- CuIn3As2S2 (P-4m2), on the lattice of CuIn3P2S2: r2SCAN+SOC (remark: doubtful: the gap is so narrow that the bands may be crossed or inverted) calculated smallest direct gap 0.092 eV
- tetragonal Ba$_2$Ag$_2$SeTeH$_2$ (P4mm, #99): PBEsol (remark: without LO-TO splitting) highest zone-center phonon frequency 794 cm⁻¹
- rhombohedral BaCu (R-3m, #166): PBEsol density of states within about 0.2 eV of the Fermi level 0.640 states/eV per atom, Drude plasma energy (along c) 2.552 eV, resistivity times mean free path, ρλ (mean over directions) 27.85 10⁻¹⁶ Ω m², resistivity times mean free path, ρλ (in the basal plane) 25.02 10⁻¹⁶ Ω m², resistivity times mean free path, ρλ (along c) 35.98 10⁻¹⁶ Ω m²
- cubic Mn$_3$Pb (Fm-3m, #225): HSE06 (remark: not the ground state) lowest optical phonon at the zone centre (negative if imaginary) 102.6 cm⁻¹
- trigonal Cd$_3$Zn$_3$SeTe$_5$ (P3m1, #156), pressure: 1.5 GPa: MACE-MPA-0 (machine-learned potential) lowest optical phonon at the zone centre (negative if imaginary) 18.15 cm⁻¹
- monoclinic Au$_2$N$_2$C$_2$SO (Pm, #6), +3% biaxial (001) strain at constant perpendicular cell length: PET-OMat-S+D3(BJ) (machine-learned potential) (remark: without LO-TO splitting) highest zone-center phonon frequency 2226 cm⁻¹
- orthorhombic TiAl (Pmma, #51): r2SCAN lattice constant a 4.610 Å, lattice constant b 2.854 Å, lattice constant c 4.868 Å, density 3.881 g/cm³, mean distance to the nearest neighbour 2.797 Å [measured: b = 2.8, c = 4.9 Å (selected-area electron diffraction, on the paper's own axes); TiAl (P4/mmm): density 3.9 g/cm³]
- Ba4PBiO (I4mm), +2.25% shear strain between [100] and [001]: HSEsol (remark: without LO-TO splitting) highest zone-center phonon frequency 293 cm⁻¹
- rhombohedral LiMgH$_3$ (R3c, #161), [11-20]–[1-100] shear strain: +1.5%: M08-SO calculated band gap 7.68 eV
- orthorhombic LaYO3 (Pnma): r2SCAN+D3(BJ)-ATM (remark: without LO-TO splitting) highest zone-center phonon frequency 612 cm⁻¹
- MgHfRh4Zn2 (P4/mmm): HISS density of states within about 0.2 eV of the Fermi level 0.257 states/eV per atom
- CsRbS2 (Imm2): SevenNet-0 (machine-learned potential) shear modulus (Hill average) 5.08 GPa, Young's modulus (Hill average) 13.54 GPa, Poisson's ratio (Hill average) 0.334, longitudinal speed of sound in a polycrystal 2.698 km/s, transverse speed of sound in a polycrystal 1.347 km/s, elastic Debye temperature 129.5 K
- orthorhombic LuGa$_2$N$_3$ (Imm2, #44): revTPSS (remark: doubtful: it includes the strain energy of another functional's geometry) formation energy -0.81 eV per atom
- trigonal MgLaCu$_2$Ge$_2$ (P-3m1, #164), in the unit cell of MgLaPd$_2$Ge$_2$: r2SCAN density of states within about 0.2 eV of the Fermi level 0.377 states/eV per atom, Drude plasma energy (mean over directions) 4.324 eV, Drude plasma energy (in the basal plane) 4.186 eV, Drude plasma energy (along c) 4.588 eV, resistivity times mean free path, ρλ (mean over directions) 16.63 10⁻¹⁶ Ω m², resistivity times mean free path, ρλ (in the basal plane) 17.70 10⁻¹⁶ Ω m²
- tetragonal CdAt$_2$ (P4$_2$/nmc, #137): HSE06+D3 volume 45.3 Å³ per atom
- orthorhombic BaAsF (Cmcm, #63), biaxial ε$_∥$ = +2%, (001) plane: SG4 energy relative to the unstrained cell 5.008 meV/atom, mean in-plane stress, positive in tension 1.883 GPa
- SrAgZn2In (Imm2): MACE-MPA-0 (machine-learned potential) volume 23.5 Å³ per atom
- orthorhombic ordered In$_{0.25}$Ga$_{0.25}$Al$_{0.5}$N (Pmm2, #25): HSE06 volume 11.8 Å³ per atom
- triclinic ordered Mg$_{0.5}$Cd$_{0.5}$Se$_{0.75}$S$_{0.25}$ (P1, #1): rev-vdW-DF2 calculated band gap 1.30 eV
- monoclinic Rb$_2$ThAu$_2$S$_4$ (C2/m, #12): MACE-MPA-0+D3(BJ) (machine-learned potential) bulk modulus 36 GPa
- Zn4SSe2Te (I-42m): PBEsol hole mass (harmonic mean over directions) 0.259 m_e, shear modulus (Hill average) 28.78 GPa, Young's modulus (Hill average) 75.04 GPa, elastic constant C11 87.86 GPa, elastic constant C12 51.33 GPa
- Sc3In3GaN7 (R3m), -0.5% biaxial strain in the (0001) plane: r2SCAN strain normal to the (0001) plane 0.233 %
- tetragonal Mg$_8$In (I4/mmm, #139): PBEsol bulk modulus 40 GPa
- Y2CF2 (P-3m1): WC (remark: doubtful: it includes the strain energy of another functional's geometry) formation energy -2.58 eV per atom
- orthorhombic KLu$_2$F$_7$ (Cmmm, #65): PBEsol (remark: doubtful) hole mass (harmonic mean over directions) 3.777 m_e
- monoclinic ordered Mg$_{0.5}$Zn$_{0.5}$Se$_{0.75}$Te$_{0.25}$ (Cm, #8): MACE-MPA-0 (machine-learned potential) volume 27.1 Å³ per atom
- Al2GaP3 (R3): SCAN calculated smallest direct gap 2.246 eV
- Ce2N2Se (P-3m1), -1% biaxial strain in the (0001) plane: PET-OMat-S (machine-learned potential) lowest optical phonon at the zone centre (negative if imaginary) 113.6 cm⁻¹
- cubic NiO (Fm-3m, #225): PBEsol+SOC (remark: not the ground state) density of states within about 0.4 eV of the Fermi level 0.858 states/eV per atom, largest spin moment on one atom 1.200 μB, largest orbital moment on one atom, in size 0.140 μB [measured: ordered moment 1.77 μB (rocksalt (cubic), antiferromagnetic, for Ni)]
- orthorhombic Ca$_3$CdO$_4$ (Cmmm, #65): SG4 static dielectric constant 16.0
- orthorhombic PbSi$_2$CGe$_2$ (Imm2, #44): PET-MAD-S 1.6 (machine-learned potential) lowest optical phonon at the zone centre (negative if imaginary) 40.82 cm⁻¹
- trigonal GeBi$_4$Te$_7$ (P-3m1, #164), [1-100]–[0001] shear strain: +4.5%: BEEF-vdW energy relative to the unstrained cell 3.657 meV/atom, shear stress 0.745 GPa